Simulation summary

## rhombohedral LaYAl2O6 (space group R32), point defect Pb_Al, site fraction 1/8
r2SCAN+rVV10 results
substitutional energy: 9.4 eV

## tetragonal WAlBi (100) surface (space group I4mm), 7.0 Å thick film
DFT (PBE) results
calculated band gap Eg: 0.0 eV

## monoclinic In3Ga3Se5Te (space group Cm), isolated sheet, 2 monolayers
r2SCAN+rVV10 results
remark: doubtful
ionisation energy: 5.5 eV

## eta-AuSn4 (space group Ccce)
DFT (PBEsol) results
volume: 25 Å^3/atom
experimental value: AuSn4 (Aea2): volume 24.84 Å³/atom (diffraction)

## TiHfCN (space group R3m)
r2SCAN+SOC results
DOS within ~0.2 eV of EF: 0.286 states/eV per atom
mean carrier speed at the Fermi energy: 6.953 10⁵ m/s

## orthorhombic SnGeO4 (space group Pmn2_1), neutral point defect V_Ge, supercell size: 24 atoms
DFT (PBE) results
average outward displacement of the defect's nearest neighbors: 0.141 Å
largest displacement of a host atom: 0.336 Å

## orthorhombic NbMn (010) surface (space group Cmmm), 13.4 Å thick film
DFT (LDA) results
DOS within ~0.2 eV of EF: 1.242 states/eV per atom
spin polarization near the Fermi level: 5.36 %
largest single-site spin moment (m_max): 0.448 Bohr magnetons

## hexagonal SrInSn (space group P6_3/mmc)
DFT (r2SCAN) results
volume: 32 Å^3/atom

## tetragonal ZrBrCl (space group P4/nmm)
DFT (PBE) results
formation energy: -0.9 eV atom⁻¹

## monoclinic Cs2Hg2Sb2SeS5 (space group Cm)
DFT (LDA) results
remark: doubtful: the cell and its end members may not have kept one structure
energy of mixing ΔE_mix (reference states: CsHgSbSe3 and CsHgSbS3, both in space group Cmc21): 10.37 meV/atom

## chalcopyrite silver thiogallate (space group I-42d)
HSE06+D3(BJ)-ATM results
calculated band gap Eg: 2.1 eV
experimental value: band gap 2.7 eV (77 K, photoluminescence excitation)

## chalcopyrite AGSe (110) surface, 4.2 Å thick film
DFT (r2SCAN) results
average nearest-neighbor distance ⟨dNN⟩: 2.394 Å
separation of the film's two opposite outermost atomic planes: 3.332 Å
minimum nearest-neighbour distance: 2.336 Å